Compound  Space group  Theory  Remark  Result  measured
Pt2Al3  P-3m1  r2SCAN  -  formation energy per atom -1.1 eV atom⁻¹  formation enthalpy = -475 kJ/mol (quoted from the de Boer and Pretorius compilations)
bismuth oxyselenide  No. 139  B3LYP  -  formation energy per atom -0.9 eV atom⁻¹  formation enthalpy = -437.7 kJ/mol (298 K, temperature dependence of measured decomposition pressure)
Ba₂CuTeO₆  No. 12  PBEsol  in its own antiferromagnetic order  net spin moment 0.0 μB per atom  -
defect chalcopyrite mercury selenogallate  -  PBE  -  cell parameter a 5.867 Å; length of lattice vector c 11.018 Å  a = 5.715, c = 10.78 Å (defect chalcopyrite, 298 K)